Calculated properties

Crystal	Space group	Theory	Result	measured
BeNi₂F₆	P4₂/mnm	r²SCAN	theoretical band gap 3.25 eV	-
MgCrO4	F-43m	PBE	volume 24.0 Å³/atom	MgCrO4 (Cmcm): volume = 11.78 Å³/atom (diffraction)
W₂Tc₂CH	Cmcm	the learned potential PET-MAD, at its own relaxed structure and not DFT's	volume in a learned potential, at its own relaxed structure 11.62 Å³ per atom; formation energy in a learned potential, at its own relaxed structures 0.073 eV per atom; energy above rivals in a learned potential, at its own relaxed structures 176 meV per atom	-
NaBaTa₂O₆	P4/mmm	r2SCAN, at 300 K with vibrations	volume at 300 K with vibrations by r2SCAN 13.14 Å³ per atom	-
Sc₃Ni₄Si₄	Immm	PBE	energy of formation -0.85 eV/atom	-
GaAl₂CrO₆	R3	r2SCAN+U	volume 9.1 Å³/atom	-
TlBiF₄	P4/mmm	HSE06	theoretical band gap 4.59 eV	-
(H₃O)₂NaAl₃F₁₂	Pmna	r2SCAN+rVV10	net moment 0.00 μB/atom	-
Cs₃Bi (tricesium bismuthide)	Pm3̄m	r²SCAN	volume 115.7 Å³/atom	-
Tl₂ZnF₈	C2/m	r2SCAN+rVV10	shear modulus 30 GPa; Young's modulus 79 GPa	-
CaIrO3-type NaCoF₃	-	spin-polarised G0W0 from HSE06	margin from the conduction edge up to the lowest empty d level by G0W0 from HSE06 0.49 eV	-
MgTeO₃ (magnesium tellurite)	R3c	r2SCAN+rVV10	energy of formation -1.73 eV/atom	-
spinel FeV₂O₄	-	r²SCAN	energy of formation -2.31 eV/atom	-
PbPt₂O₆	Pmn2₁	r²SCAN	theoretical band gap 1.19 eV	-
UNb₂B₄	Immm	r²SCAN	energy of formation -0.55 eV/atom	-
Rb₃Fe₄Cl₁₂	R3̄	r2SCAN+U	volume 25.5 Å³/atom	-
Th₉Ni₂As₉	I4/mmm	r²SCAN	net moment 0.00 μB/atom	-
KOsO2F2	C2221	r2SCAN+rVV10	density 6.45 g/cm³; energy above competing phases -9 meV/atom; cohesive energy 4.82 eV/atom	-
LiTlS₂	I4̄2d	r2SCANh	net moment 0.00 μB/atom	-
SrLuAlO₄	I4mm	r²SCAN	density 7.22 g/cm³; energy above competing phases 86 meV/atom; cohesive energy 6.39 eV/atom	-
Cs₂HgCrS₄	I4̄	PBE	density 4.25 g/cm³; energy above competing phases 70 meV/atom; cohesive energy 2.99 eV/atom	-
double perovskite Sr₂CrSbO₆	I4/m	PBEsol+DMFT at 600 K	magnetic ions' share of the states at the poorer edge of the gap by DMFT, taken as 0 if there is no gap or a wide band sets it 64 %; mean lasting moment of the Cr atoms by DMFT 2.9 μB	-
SrPtSc₂S₆	P1̄	r2SCAN+rVV10	energy of formation -1.68 eV/atom	-
MgNi₂O₄	Imma	r2SCAN+U	density 4.91 g/cm³; energy above competing phases -1 meV/atom	-
NbVF₆	P1̄	r²SCAN	energy of formation -3.20 eV/atom	-
Sm₃CSb	Pm3̄m	PBEsol	energy of formation -0.60 eV/atom	-
Ni₂(BO₃)F	Pna2₁	r2SCAN+U	theoretical band gap 3.85 eV	-
Rb₂MoO₂S₂	C2/c	HSE06	theoretical least direct gap 3.16 eV	-
Zr3In	Pm-3m	PBE	density 7.22 g/cm³; energy above competing phases -60 meV/atom; cohesive energy 5.48 eV/atom; states at Fermi level 0.72 per eV per atom	-
(N₂S₃)(AsF₆)₂	P1	r2SCAN+D4	density 2.71 g/cm³	-
Rb2MgCl4	I4/mmm	r2SCAN0	net moment 0.00 μB/atom	-
CeNiAs	P6̄m2	r²SCAN	largest atomic moment 0.88 μB; magnetisation 0.20 T; size of the spin polarisation at Fermi level 90 %	-